PBE+D3(BJ) predicts that a neutral W-site vacancy in WMoSe₃Te (P3m1) (24-atom simulation cell) has a mean outward shift of the defect site's first shell of neighbours of -0.006 Å and a largest shift of a host atom of 0.079 Å. DFT-LDA predicts that the WC-type niobium nitride(112̄0) surface (P6̄m2) (thickness t = 8.9 Å) has a density of states within about 0.2 eV of the Fermi level of 0.556 states/eV per atom. WC gives BaCaH4Ge2O8 (I-4) (remark: doubtful: it includes the strain energy of another functional's geometry) an energy of mixing from BaH2GeO4 and CaH2GeO4 in the I-42d structure of 25.40 meV/atom. DFT-LDA predicts that a N atom occupying a Ge lattice site in GeSi₇ (Pm) (1 out of 4) has a substitution energy of 0.28 eV. MACE-MPA-0 (machine-learned potential) predicts that a Zn atom occupying an Al lattice site in Al₂Cu (P3̄m1) (1 out of 18) has a substitution energy of 0.11 eV. r2SCAN meta-GGA gives Fe2CoNi (Imm2) (remark: doubtful: it includes the strain energy of another functional's geometry) an energy of formation of 0.05 eV per atom. DFT (PBE) predicts that the Ti₂GaSi(010) surface (Pmc2₁) (thickness t = 5.1 Å) has a mean distance to the nearest neighbour of 2.599 Å, a distance between the film's outermost nuclei of 5.075 Å and a shortest distance between two atoms of 2.553 Å. r2SCAN+D3(BJ) predicts that a sheet of Nb₂SeS₃Br₄ (Cm) (N = 3 layers) has a cleavage energy of 0.27 J/m². Stillinger-Weber (force field) gives Cd₄Se₂STe (Pmm2) a volume of 28.4 Å³ per atom. revPBE+D3(BJ) gives the (10-10) surface of wurtzite GaN (P63mc) (5.6 Å film) an electron affinity of 3.70 eV. Experiment gives the (10-10) surface of GaN (P63mc) an electron affinity of 4.06 eV ((10-10) face, scanning tunnelling spectroscopy in vacuum). r2SCAN+rVV10 predicts that TaWS₄ (Cm) has a density of states within about 0.2 eV of the Fermi level of 0.354 states/eV per atom. DFT (PBEsol) gives the LuAuSn(110) surface (F4̄3m) (thickness t = 11.6 Å) a surface energy of 1.42 J/m². HSE06@PBE predicts that neutral Zn on the Se site in Zn₄TeSe₃ (P4̄3m) (32-atom simulation cell) has a calculated widest gap near the Fermi level of 1.665 eV and a calculated gap between filled and empty levels of 1.665 eV. DFT-LDA gives silver chloride (AgCl) (R3̄m) (ε_biaxial = -3%, strain plane (111)) a calculated widest gap near the Fermi level of 0.532 eV and a calculated gap between filled and empty levels of 0.532 eV. As measured, unstrained AgCl (Fm-3m) has a band gap of 3.2 eV (298 K). r2SCAN meta-GGA predicts that cadmium diphosphide (CdP₂) (I4₁22) has a lattice constant a of 7.749 Å and a lattice constant c of 4.481 Å. Experiment gives it a = 7.683, c = 4.46 Å (X-ray diffraction). DFT (PBE) gives a Bi atom occupying a Si lattice site (site 2 of 2) in SnSi₂Ge₃ (P3m1) (1 out of 8) a density of states within about 0.4 eV of the Fermi level of 0.154 states/eV per atom. DFT (PBEsol) gives a (111) film of ZrIr3 (about 9 Å thick, with Ru for the outermost Ir) a density of states within about 0.2 eV of the Fermi level of 1.225 states/eV per atom and a largest spin moment on one atom of 0.000 μB. HSE06@PBE predicts that a sheet of H₂CdO₂ (P3̄m1) (layer number N = 1) has a calculated smallest direct gap of 3.899 eV. r2SCAN meta-GGA predicts that Sn₅ZnO₆ (Pm) (remark: doubtful: it includes the strain energy of another functional's geometry) has an energy of formation of -1.36 eV per atom. PET-OMat-S (machine-learned potential) predicts that a neutral Mg-site vacancy (site 2 of 3) in Mg₆ZnO₇ (C2/m) (42-atom cell, chemical potentials of the pure elements) has a defect formation energy of 7.82 eV. DFT (PBEsol) gives LaRhGe₃ (I4mm) a volume of 19.4 Å³ per atom. HSE06 hybrid DFT predicts that a (001) slab of cesium triiodide (CsI₃) (Pnma) (thickness t = 10.5 Å) has a calculated smallest direct gap of 2.824 eV. As measured, bulk CsI3 (Pnma) has a band gap of 1.79 eV (single crystal). DFT (PBE) predicts that L10 CuNi (P4/mmm) has a density of 8.934 g/cm³, a mean distance to the nearest neighbour of 2.509 Å, a mean distance from Ni to its 12 nearest neighbours of 2.523 Å and a mean distance from Cu to its 12 nearest neighbours of 2.523 Å. DFT (PBE) gives the rock-salt zirconium nitride(110) surface (thickness t = 11.4 Å) a density of states within about 0.2 eV of the Fermi level of 0.433 states/eV per atom. PET-OMAD-S (machine-learned potential) gives a Pb atom occupying an In lattice site in corundum-type indium oxide (1 out of 12) a substitution energy of 2.18 eV. DFT-LDA gives the (010) surface of RuAl2N3 (Pmmn) (6.2 Å film) (remark: doubtful: it includes the strain energy of another functional's geometry) a surface energy of 1.61 J/m². DFT (PBE) gives S substituting for N in wurtzite InN (P63mc) (1 in 18) a lattice constant a of 3.617 Å, a lattice constant c of 5.866 Å, a mean distance from the doped site to its 4 nearest neighbours of 2.528 Å and a change in volume per atom of 3.270 %. DFT (PBEsol) predicts that a Ga atom occupying a Si lattice site in ThCo₂Si₂ (I4/mmm) (1 out of 10) has a density of states within about 0.4 eV of the Fermi level of 0.779 states/eV per atom, a net spin moment of the cell of 4.124 μB and a largest spin moment on one atom of 0.435 μB. DFT (PBEsol) predicts that a neutral Al interstitial in ScAlPAs (Pmn21) (32-atom cell) has a largest shift of a host atom of 0.473 Å. MS2 predicts that KB₃H₃ (Fm3̄m) has a calculated widest gap near the Fermi level of 5.298 eV and a calculated gap between filled and empty levels of 5.298 eV. r2SCAN+SOC predicts that the RbAu₄In₂(101) surface (I4/mcm) (thickness t = 12.1 Å) (remark: doubtful: it includes the strain energy of another functional's geometry) has a surface energy of 0.62 J/m². HSE06@PBE gives a sheet of H₄CdZnO₄ (P2/m) (N = 2 layers) an ionization potential of 5.41 eV.